DFT results

PBEsol gives Sn3SiGe4 [P3m1] an E<sub>f</sub> of 0.08 eV per atom.
PBEsol predicts that β-Ga<sub>2</sub>O<sub>3</sub> (biaxially strained by +2% in the (100) plane) has an elastic strain energy of 5.822 meV/atom and a direction-averaged in-plane stress σ<sub>ip</sub> (positive for tension) of 4.497 GPa.
PBEsol predicts that CuNaH<sub>2</sub>Se<sub>2</sub> [C2, monoclinic] has a theoretical energy band gap of 1.89 eV.
LDA gives K [Im-3m] an elastic modulus C<sub>44</sub> of 3.15 GPa and a ν<sub>VRH</sub> of 0.358. Experiment gives it a C44 of 1.9 GPa and a Poisson's ratio of 0.35 (bcc, 298 K, annealed).
GLLB-SC gives chalcopyrite SnZnP<sub>2</sub> an effective mass of electrons of 0.10 m₀.
PBEsol predicts that HfZr2MoC2N2 [Cm] (+2.25% biaxial strain in the (001) plane) has a theoretical energy band gap of 0.00 eV.
r2SCAN gives MnPt [R-3m, rhombohedral] (remark: not the ground state) a magnetic moment per atom of 2.18 μB per atom.
GFN1-xTB (tight binding) gives B8N7P [Cm] (+1.6% uniaxial strain along [100], other dimensions held) an elastic strain energy of 4.089 meV/atom and a uniaxial tensile stress (negative in compression) of 12.13 GPa.